Simulation summary

At the GGA-PBE level, orthorhombic SrCaRh (Pnma, no. 62) shows a magnetization M of 0.00 μB per atom.
At the r2SCAN+rVV10 level, Hf2NS2 (P-3m1) shows a mass density of 8.34 g/cm3, an energy relative to competing phases of 139 meV/atom, an atomization energy per atom of 6.65 eV atom⁻¹ and an electronic DOS g(E_F) of 0.21 per eV per atom.
At the r2SCAN+rVV10 level, LiScSe2 (Fd-3m) shows a theoretical minimum direct band gap of 1.34 eV.
According to r²SCAN, tetragonal TaSiSb (P4/nmm, no. 129) has a magnetization M of 0.00 μB per atom.
According to GGA-PBE, tetragonal CeIrCuGe2 (P4/nmm, no. 129) has a mass density of 9.83 g/cm3, an energy relative to competing phases of 6 meV/atom, an atomization energy per atom of 5.17 eV atom⁻¹ and an electronic DOS g(E_F) of 0.79 per eV per atom.
At the r²SCAN level, wurtzite-derived BeCN2 shows a shear modulus of elasticity of 309 GPa and a Young's modulus (Y) of 705 GPa.
According to GGA-PBE, triclinic Pb2HgCrO6 (P-1, no. 2) has a volume per atom of 18.7 A^3/atom. As measured, it has a volume of 16.56 Å³/atom (293 K, diffraction).
At the r2SCAN+rVV10 level, tetragonal Rb2VBr4Cl2 (I4/mmm, no. 139) shows a maximum local magnetic moment of 0.94 μ_B, a magnetic polarization J of 0.00 T and an E(lowest non-FM order) − E(FM) of -1 meV per magnetic atom.
At the r2SCAN+U level, Li2CoO3 (C2/m) shows a mass density of 4.20 g/cm3 and an energy relative to competing phases of -10 meV/atom.
At the HSE level, hexagonal CsNiF3 (P63/mmc) shows a theoretical VBM–CBM gap of 6.16 eV.
At the r²SCAN level, monoclinic Na2ZrS3 (C2/m, no. 12) shows a theoretical VBM–CBM gap of 2.17 eV.
At the r²SCAN level, orthorhombic calcium metaborate (CaB2O4) (Ama2, no. 40) shows a volume per atom of 9.0 A^3/atom. Measurements on CaB2O4 (Pccn) find a volume of 10.35 Å³/atom (diffraction).